Simulation summary

Task: estimate the r2SCAN+SOC result for Ag₂Ca₃Ba₂ [C2/m].
Answer: V/N 38.8 Å^3/atom

Q: What does BEEF-vdW give for GaNiMo₆ [Pm3̄]?
A: The V/N is 15.0 Å^3/atom.

Q: What does DFT-LDA give for cubic cesium hexabromostannate?
A: The V/N is 32.4 Å^3/atom.

Task: estimate the PET-OMat-S+D3(BJ) (machine-learned potential) result for FeCdCs₄F₈ [Cmmm].
Answer: V/N 20.7 Å^3/atom

In experiments on NaMoF6 (Fm-3m), the volume is 17.19 Å³/atom (diffraction).
Task: estimate the DFT (PBEsol) result for NaMoF6 [Fm-3m].
Answer: V/N 18.2 Å^3/atom

In experiments on BaYAgTe3 (Cmcm), the volume is 31.42 Å³/atom (diffraction).
Q: What does PET-OMat-S (machine-learned potential) give for BaYAgTe3 [Cmcm]?
A: The V/N is 33.1 Å^3/atom.

Q: What does DFT (PBEsol) give for LuYLi₂F₈ [I4̄]?
A: The V/N is 11.6 Å^3/atom.

Q: What does DFT (PBEsol) give for ScGaIn₂O₆ [P1] (remark: doubtful: it relaxed to a cell whose proportions differ from the given one's by over 8%)?
A: The V/N is 12.5 Å^3/atom.

Q: What does r2SCAN+rVV10 give for Hf3Cr3As2P [P-6]?
A: The V/N is 14.8 Å^3/atom.

Q: What does r2SCAN meta-GGA give for FeMnNi₂ [C2] (remark: doubtful)?
A: The V/N is 11.9 Å^3/atom.

Task: estimate the r2SCAN meta-GGA result for Cd₂Ag₄Ge₂SeSTe₆ [Pm].
Answer: V/N 30.3 Å^3/atom

Q: What does DFT (PBEsol) give for Nb10C7 [C2/m]?
A: The V/N is 12.7 Å^3/atom.

Q: What does r2SCAN meta-GGA give for RaAs2O6 [P-31m]?
A: The V/N is 14.1 Å^3/atom.

Q: What does PET-OMat-S (machine-learned potential) give for TlFe₂Se₂ [I4/mmm]?
A: The V/N is 20.9 Å^3/atom.

Task: estimate the HSE06 hybrid DFT result for AlScYN₃ [Cm].
Answer: V/N 11.7 Å^3/atom

Task: estimate the r2SCAN meta-GGA result for In₂Pd₄ZrHf [P6̄m2].
Answer: V/N 18.5 Å^3/atom